{"compound": "Pb3ZnSSe3", "space_group": "Amm2", "system": "P = 1.5 GPa", "method": "M11", "computed band gap [eV]": 5.04}
{"compound": "CoAl6Ge2", "space_group": "P-6", "method": "PBEsol+DMFT", "largest lasting moment of a d shell in the paramagnet [μB]": 0.055, "largest instantaneous moment of a d shell [μB]": 1.306, "mass enhancement of the quasiparticles": 1.057}
{"compound": "Sc2Ni6B", "space_group": "Fm-3m", "method": "PBEsol", "volume [Å³ per atom]": 11.6}
{"compound": "Li3VO4 (trilithium vanadate)", "space_group": "I-43m", "method": "PBEsol", "Poisson's ratio (Hill average)": 0.210, "longitudinal speed of sound in a polycrystal [km/s]": 7.485, "transverse speed of sound in a polycrystal [km/s]": 4.534, "elastic Debye temperature [K]": 736.7}
{"compound": "rock-salt lanthanum monoantimonide", "space_group": "Fm-3m", "method": "LDA", "density of states within about 0.2 eV of the Fermi level [states/eV per atom]": 0.153, "mean Fermi velocity [10⁵ m/s]": 4.860}
{"compound": "Ta2VMn3", "space_group": "P63/mmc", "method": "r²SCAN", "remark": "doubtful", "density of states within about 0.4 eV of the Fermi level [states/eV per atom]": 0.781, "spin polarisation near the Fermi level [%]": 26.13, "largest spin moment on one atom [μB]": 2.178}
{"compound": "Rb2Pb2AsP", "space_group": "R3m", "method": "r2SCAN50", "computed smallest direct gap [eV]": 2.188}
{"compound": "BaCr2O5", "space_group": "Pmmn", "method": "PBEsol", "net moment [μB per atom]": 0.00}
{"compound": "VNiSi3", "space_group": "Cmmm", "method": "r2SCAN+rVV10", "energy of formation [eV per atom]": -0.15}
{"compound": "Sr4Te3", "space_group": "R-3m", "method": "GAM", "lowest optical phonon at the zone centre (negative if imaginary) [cm⁻¹]": 37.79}
{"compound": "Co2Pt4AuPd", "space_group": "P4mm", "method": "PBEsol+DMFT", "computed band gap [eV]": 0.00}
{"compound": "Ga8P7Sb", "space_group": "I-42m", "method": "r2SCANh", "computed smallest direct gap [eV]": 1.990}
{"compound": "In2Ga2BAs5", "space_group": "Imm2", "system": "Imm2 atomic arrangement with 20% mixed pairs", "method": "HSE06", "volume [Å³ per atom]": 22.9}
{"compound": "CaMg2S3", "space_group": "C2/m", "method": "PET-OMat-S (machine-learned potential)", "energy of formation [eV per atom]": -1.65}
{"compound": "Hf2Nb2CN", "space_group": "P3m1", "method": "HSE06", "density of states within about 0.2 eV of the Fermi level [states/eV per atom]": 0.448}
{"compound": "wolframite-type magnesium wolframate", "space_group": "P2/c", "system": "under biaxial strain of +1% in the (001) plane", "method": "HSE06", "lattice constant a [Å]": 4.736, "lattice constant b [Å]": 5.741, "lattice constant c [Å]": 4.896, "density [g/cm³]": 6.789, "mean distance to the nearest neighbour [Å]": 1.874, "shortest distance from W to its first shell of neighbours [Å]": 1.791, "lab value": "MgWO4 (wolframite, P2/c): a = 4.689, b = 5.675, c = 4.928 Å (powder x-ray diffraction, on the paper's own axes); unstrained MgWO4 (P2/c): density = 6.89 g/cm³"}